DFT results

compound  symmetry  system  experimental value  functional  volume per atom [Å3/atom]
wurtzite LiCl  -  -  LiCl (Fm-3m): volume 17.00 Å³/atom (diffraction)  r²SCAN  20.6
Mn3SnN  R-3m  +2.4% biaxial strain in the (0001) plane  -  PBE  13.1
MnZn₃SeTe₃  Amm2  at a pressure of 2 GPa  -  PET-OMat-S (machine-learned potential)  27.3
ZnAl2O4 spinel  Fd-3m  -  volume 9.44 Å³/atom (diffraction)  MACE-MPA-0 (machine-learned potential)  9.8
TaMo5  Cmmm  -  -  EAM (force field)  15.9
InBAsSb  R3m  -  -  PBE  23.8
pyrite-type RhTe₂  -  -  volume 22.27 Å³/atom (diffraction)  r²SCAN  22.9
Pd8In2Se  P4/mmm  -  -  LDA  15.5
thallium zinc chloride (Tl₂ZnCl₄)  P2₁  -  -  PBE  32.0
ordered Mg₀.₃₇₅Zn₀.₆₂₅S  Pm  under biaxial strain of -1% in the (100) plane  -  LDA  19.6
ordered Ge₀.₂₅Si₀.₇₅O₂  P4̄  under biaxial strain of +1.5% in the (001) plane  -  r²SCAN  15.4
Ti4NbN5  R-3m  +3% uniaxial strain along [0001]  -  LDA  9.5